We ran PBEsol on KLaRuO4 [I4mm] (+4.5% biaxial strain in the (001) plane) and found that its theoretical band gap is 0.0 eV.
We ran PBE0@PBE on Ca2ZrSnO6 [P4/mmm, tetragonal] and found that its theoretical smallest direct gap is 5.310 eV.
We ran PBEsol on HfSiO4 [P-6m2] (+1% biaxial strain in the (10-10) plane) and found that its energy relative to the unstrained cell is 1.631 meV/atom and its mean in-plane stress, positive in tension is 1.137 GPa.
We ran PBEsol on Sr2ZrSnO6 [P4/mmm, tetragonal] (at a pressure of 2.5 GPa) and found that its lattice constant a is 5.753 Å, its lattice constant c is 4.097 Å, its density is 5.894 g/cm³, its mean distance to the nearest neighbour is 2.200 Å and its mean distance from the Zr site to its 6 nearest neighbours is 2.047 Å.
We ran SevenNet-0 (machine-learned potential) on Ni4AlAs3 [P-3m1, trigonal] (P-3m1-ordered, unlike-pair fraction 25%) and found that its bulk modulus is 133 GPa.
We ran r²SCAN on SnGeSb2TeSe4 [Cm, monoclinic] and found that its lattice constant a is 13.26 Å, its lattice constant b is 5.927 Å, its lattice constant c is 9.262 Å, its density is 5.582 g/cm³, its mean distance to the nearest neighbour is 2.683 Å and its β of the conventional cell is 134.1 °.
We ran SevenNet-l3i5+D3(BJ) (machine-learned potential) on Sn4S3Se5 [Cm, monoclinic] and found that its volume is 25 Å³/atom.
We ran PBE+D3(BJ) on HfSnO4 [P-3m1] (+2% biaxial strain in the (0001) plane) and found that its lattice constant a is 3.289 Å, its lattice constant c is 9.078 Å, its density is 7.052 g/cm³, its mean distance to the nearest neighbour is 2.128 Å, its shortest distance from Sn to its first shell of neighbours is 2.138 Å and its longest distance from Sn to its first shell of neighbours is 2.138 Å.
When Sr2MgTeO6 [C2/m] is calculated with PBE0@PBE, the theoretical band gap is 5.1 eV.
When TiMoN2 [P-3m1, trigonal] ((0001) biaxial strain, ε = +1%) is calculated with PET-OMat-S (machine-learned potential), the volume is 10 Å³/atom.
When Pb3ZrTi2O9 [Pm, monoclinic] is calculated with PBEsol, the bulk modulus is 92 GPa.
We ran LAK on SrAl2 [Fd-3m, cubic] (fixed SrPd2 cell) and found that its density of states within about 0.2 eV of the Fermi level is 0.403 states/eV per atom.
When CdHgSe2 [P-4m2] is calculated with PW91, the volume is 30 Å³/atom.
When MoWN2 [P-6m2, hexagonal] (P-6m2-ordered, unlike-pair fraction 6%) is calculated with PBE, the volume is 10 Å³/atom.
Experiment gives K2NaAlF6 (Fm-3m) a volume of 13.36 Å³/atom (diffraction). When elpasolite (dipotassium sodium hexafluoroaluminate) is calculated with PET-MAD-S 1.6 (machine-learned potential), the volume is 13 Å³/atom.
As measured, unstrained Fe0.5Ni0.5 (alloy, Fm-3m) has an ordered moment of 2.6 μB (for Fe, neutron diffraction and magnetometry). We ran WC on FeNi [P4/mmm, tetragonal] (fixed FePt cell) and found that its density of states within about 0.2 eV of the Fermi level is 0.866 states/eV per atom, its spin polarisation near the Fermi level is -56.15 % and its largest spin moment on one atom is 2.866 μB.
When a two-dimensional crystal of indium(I) iodide is calculated with r²SCAN, the ionization energy is 5.1 eV.
We ran PBE on cubic potassium hexachlorotellurate (at a pressure of 2 GPa) and found that its hole mass (harmonic mean over directions) is 1.646 m_e.
When a two-dimensional crystal of tin monoxide (+4% in-plane uniaxial strain perpendicular to the shortest lattice vector, other dimensions fixed) is calculated with rSCAN (remark: doubtful: it relaxed to a cell whose proportions differ from the given one's by over 8%), the ionization energy is 5.7 eV.
When LaVO2S [P4/mmm, tetragonal] is calculated with PBE, the density is 5.637 g/cm³, the mean distance to the nearest neighbour is 2.231 Å, the lattice constant a is 3.987 Å, the lattice constant c is 4.704 Å and the mean distance from the V site to its 4 nearest neighbours is 1.994 Å.
We ran r²SCAN on AlCu [P-6m2, hexagonal] and found that its density of states within about 0.2 eV of the Fermi level is 0.220 states/eV per atom and its mean Fermi velocity is 8.502 10⁵ m/s.
We ran PBE+U on Na2V9O19 [C2/m, monoclinic] and found that its formation energy is -2.4 eV/atom.
When Ge3SiO8 [P2/m] (+2% biaxial strain in the (100) plane, other dimensions held) is calculated with LDA, the hole mass (harmonic mean over directions) is 1.338 m_e.
In experiments on Fe3O4 (Fd-3m), the volume is 10.56 Å³/atom (diffraction). We ran SevenNet-l3i5 (machine-learned potential) on magnetite (iron(II,III) oxide) [Fd-3m, cubic] and found that its volume is 11 Å³/atom.
We ran PBEsol on Al4P2AsSb [Pmm2] (-1% uniaxial strain along [010]) and found that its theoretical band gap is 0.4 eV.
We ran GFN1-xTB (tight binding) on ZrTi3N4 [Pm-3m, cubic] (uniaxially strained by -2% along [001]) and found that its volume is 9 Å³/atom.
When La2CoNbS6 [P4/mmm, tetragonal] is calculated with MACE-MPA-0 (machine-learned potential), the elastic constant C44 is 15.28 GPa.
We ran optB88-vdW on SnSiO4 [I-4, tetragonal] and found that its mean electron effective mass is 0.58 m_e.
We ran r²SCAN on rubidium silver bismuth chloride [Fm-3m, cubic] and found that its density is 3.765 g/cm³, its mean distance to the nearest neighbour is 2.897 Å, its lattice constant a is 10.73 Å and its mean distance from the Bi site to its 6 nearest neighbours is 2.697 Å.
We ran PBE on Ni2VSb [Fm-3m, cubic] (fixed Ni2MnSb cell) and found that its density of states within about 0.2 eV of the Fermi level is 1.065 states/eV per atom, its mean Fermi velocity is 2.028 10⁵ m/s, its spin polarisation near the Fermi level is 57.68 %, its elastic constant C11 is 137.5 GPa, its elastic constant C12 is 165.7 GPa and its elastic constant C44 is 61.74 GPa.
When ZnCdGa4Se8 [C2, monoclinic] (fixed ZnCdAl4Se8 cell) is calculated with PBEsol, the hole mass (harmonic mean over directions) is 0.276 m_e.
When MgHg4Se5 [I-4m2, tetragonal] is calculated with PET-OMat-S (machine-learned potential), the volume is 30 Å³/atom.